Formula  Symmetry  System  Method  Result  measured
SnAl5Cd6Cu6S18  Pm, No. 6  NM calculation  r²SCANh  enthalpy of formation -0.85 eV atom⁻¹  -
Gd2BaKONI4  C2/m, No. 12  -  r²SCAN+rVV10  enthalpy of formation -2.15 eV atom⁻¹  -
Pd3As  Pnma, No. 62  -  HSE06  volumetric mass density 10.51 g cm⁻³; E_compound − E_competing phases -34 meV/atom  Pd3As (Fe3P type, I-4): density 10.88 g/cm³
Fe2YSi2(103) surface  I4/mmm, No. 139  -  r²SCAN  surface energy per unit area 1.62 J/m2  -
NbRhCa2O6  P2_1/c, No. 14  nitrogen substitutional on oxygen  the study of a defect (r²SCAN, against HSE06's band edges)  defect formation enthalpy at mid-gap E_F under the growth conditions most favourable to the defect 3.37 eV  -
Sr3B2O6  R-3c, No. 167  -  r²SCAN  volume 13.5 Å^3/atom  volume 13.48 Å³/atom (diffraction)
Rb5Mo4AsO16  P-1  -  r²SCAN  volume 17.9 Å^3/atom  -
KMo2SbSe  P-6m2  -  HSE06  calculated smallest valence-to-conduction band separation at the same k-point 0.05 eV  -